compound & space group & case & experiment & method & remark & result \\
\hline
Co$_{3}$Pt$_{2}$Mn$_{2}$ & I4/mmm & - & - & PET-OMat-S (machine-learned potential) & - & G$_{VRH}$ 113.2 GPa; Young's modulus (Voigt–Reuss–Hill average) 283.2 GPa; C11 400.4 GPa; C12 69.75 GPa; C13 128.4 GPa; C33 263.3 GPa \\
Zn$_{4}$HfSiO$_{8}$ & I$\bar{4}$ & - & - & SevenNet-l3i5+D3(BJ) (machine-learned potential) & - & G$_{VRH}$ 28.57 GPa; Young's modulus (Voigt–Reuss–Hill average) 79.13 GPa; C11 131.9 GPa; C12 105.4 GPa; C13 101.9 GPa; C33 150.7 GPa \\
BIr₆NbSc & F4̄3m & - & - & MACE-MPA-0 (machine-learned potential) & - & G$_{VRH}$ 135.5 GPa; Young's modulus (Voigt–Reuss–Hill average) 353.2 GPa; C11 482.3 GPa; C12 207.7 GPa; C44 134.3 GPa \\
diamond-cubic Si & Fd-3m & at 8 GPa & Si (Fd-3m): shear modulus = 66.6 GPa (isotropic aggregate from single-crystal elastic data); Si (Fd-3m) at ambient pressure: Young's modulus = 160 GPa (roughly), C11 = 167.5 GPa (298 K), C12 = 65.2 GPa (single crystal, 300 K); Si (cubic, Fd-3m) at ambient pressure: C44 = 79.56 GPa (single crystal) & GFN1-xTB (tight binding) & - & G$_{VRH}$ 47.49 GPa; Young's modulus (Voigt–Reuss–Hill average) 126.8 GPa; C11 173.2 GPa; C12 106.3 GPa; C44 60.06 GPa \\
CoSc$_{2}$SnO$_{6}$ & P$\bar{6}$m2 & - & - & MACE-MPA-0 (machine-learned potential) & - & G$_{VRH}$ 36.10 GPa; Young's modulus (Voigt–Reuss–Hill average) 100.4 GPa; C11 203.1 GPa; C12 168.3 GPa; C13 117.6 GPa; C33 182.9 GPa \\
Cu2STe & Cm & - & - & MACE-MPA-0 (machine-learned potential) & doubtful & G$_{VRH}$ 11.90 GPa; Young's modulus (Voigt–Reuss–Hill average) 33.45 GPa; maximum phonon frequency at Γ (simulation cell) 289.3 cm^-1; polycrystalline Poisson's ratio ν (Hill average) 0.406; aggregate compressional wave velocity V$_{P}$ 3.674 km s⁻¹; transverse acoustic velocity v$_{T}$ in polycrystalline form 1.460 km s⁻¹ \\
LiCaP & P$\bar{6}$2m & - & - & PET-OMAD-S+D3(BJ) (machine-learned potential) & - & G$_{VRH}$ 47.17 GPa; Young's modulus (Voigt–Reuss–Hill average) 110.8 GPa; C11 103.2 GPa; C12 19.80 GPa; C13 35.43 GPa; C33 129.2 GPa \\
ordered Mg$_{0.4}$Zn$_{0.6}$O & Cm & - & - & SevenNet-0 (machine-learned potential) & - & G$_{VRH}$ 41.65 GPa; Young's modulus (Voigt–Reuss–Hill average) 112.2 GPa; polycrystalline Poisson's ratio ν (Hill average) 0.347; aggregate compressional wave velocity V$_{P}$ 6.388 km s⁻¹; transverse acoustic velocity v$_{T}$ in polycrystalline form 3.090 km s⁻¹; Θ$_{D}$ (elastic) 447.2 K \\
Ba$_{3}$HfSn$_{2}$O$_{9}$ & P4/mmm & - & - & MACE-MPA-0 (machine-learned potential) & - & G$_{VRH}$ 86.95 GPa; Young's modulus (Voigt–Reuss–Hill average) 216.4 GPa; C11 262.3 GPa; C12 79.09 GPa; C13 80.81 GPa; C33 264.4 GPa \\
CoNi$_{2}$Cu$_{3}$Sn$_{2}$ & Pm & - & - & MACE-MPA-0 (machine-learned potential) & - & G$_{VRH}$ 44.30 GPa; Young's modulus (Voigt–Reuss–Hill average) 120.0 GPa; polycrystalline Poisson's ratio ν (Hill average) 0.354; aggregate compressional wave velocity V$_{P}$ 4.595 km s⁻¹; transverse acoustic velocity v$_{T}$ in polycrystalline form 2.181 km s⁻¹; Θ$_{D}$ (elastic) 307.0 K \\
BN & Fm$\bar{3}$m & - & BN (cubic, F-43m): shear modulus = 405 GPa (polycrystal, 298 K, binderless sintered, grain size 2-12 um); BN (phase not stated): Young's modulus = 85.5 GPa (ceramic, 298 K, parallel to grain) & DFT (LDA) & - & G$_{VRH}$ 364.6 GPa; Young's modulus (Voigt–Reuss–Hill average) 844.9 GPa; C11 606.1 GPa; C12 315.9 GPa; C44 663.3 GPa \\
Ti & P6/mmm & - & shear modulus = 60 GPa (polycrystal, resonant ultrasound), Young's modulus = 152 GPa (polycrystal, resonant ultrasound), C11 = 178.9 GPa (300 K, measured polycrystal stiffness), C12 = 90.2 GPa (300 K, measured polycrystal stiffness), C13 = 60.8 GPa (300 K, measured polycrystal stiffness), C33 = 228.4 GPa (300 K, measured polycrystal stiffness) & EAM (force field) & - & G$_{VRH}$ 32.28 GPa; Young's modulus (Voigt–Reuss–Hill average) 87.98 GPa; C11 178.7 GPa; C12 100.5 GPa; C13 47.24 GPa; C33 214.7 GPa \\
TiPtAl$_{2}$ & Pmc2$_{1}$ & - & - & EAM (force field) & - & G$_{VRH}$ 33.51 GPa; Young's modulus (Voigt–Reuss–Hill average) 92.31 GPa; polycrystalline Poisson's ratio ν (Hill average) 0.378; aggregate compressional wave velocity V$_{P}$ 4.728 km s⁻¹; transverse acoustic velocity v$_{T}$ in polycrystalline form 2.097 km s⁻¹; Θ$_{D}$ (elastic) 278.6 K \\
ZnWO$_{4}$ & F$\bar{4}$3m & on the lattice of ZnTeO4 & - & DFT (PBEsol) & - & G$_{VRH}$ 12.02 GPa; Young's modulus (Voigt–Reuss–Hill average) 33.87 GPa; C11 71.31 GPa; C12 57.33 GPa; C44 17.28 GPa \\
Ge2N2O & Cmc21 & - & - & PET-OMat-S+D3(BJ) (machine-learned potential) & - & G$_{VRH}$ 59.40 GPa; Young's modulus (Voigt–Reuss–Hill average) 135.1 GPa \\
Ge3SSeTe & P3m1 & - & - & SevenNet-l3i5 (machine-learned potential) & doubtful: it relaxed to a cell whose proportions differ from the given one's by over 8% & G$_{VRH}$ 6.22 GPa; Young's modulus (Voigt–Reuss–Hill average) 17.12 GPa; C11 70.85 GPa; C12 29.72 GPa; C13 15.68 GPa; C33 15.06 GPa \\